DFT results

- 2H-SiC in #186, +2.4% [1-100] uniaxial strain, lateral dimensions fixed: Tersoff (force field) strain energy per atom 8.820 meV per atom, stress along the uniaxial loading direction (positive for tension) 11.22 GPa
- C40 CrSi2 in #180: PBEsol minimum optical phonon frequency ω_min at the Γ point (imaginary modes negative) 205.3 cm⁻¹, orientation-averaged phonon thermal conductivity at 300 K 25.26 W/(m·K), κ_L perpendicular to c at 300 K 22.58 W/(m·K), κ_L along the c axis at 300 K 30.63 W/(m·K), isotopically pure lattice thermal conductivity κ_pure at 300 K, averaged over x, y and z 26.71 W/(m·K); vs experimental value: thermal conductivity = 10.2 W/(m K) (300 K, bulk sample), thermal conductivity = 10.5 W/(m K) (single crystal, in the basal plane, 300 K, less the electrons' part), thermal conductivity = 14.5 W/(m K) (single crystal, along c, 300 K, less the electrons' part)
- Sr3Bi2Se4Te2 in #166, at the lattice parameters of Sr3Bi2S4Te2: HSE06+D3(BJ) (remark: without LO-TO splitting) highest phonon wavenumber at q = 0 (without LO–TO splitting) 221 cm⁻¹
- Pt2Au in Fmmm: MACE-MPA-0 (machine-learned potential) highest Gamma-point phonon wavenumber of the calculated cell 163.9 cm⁻¹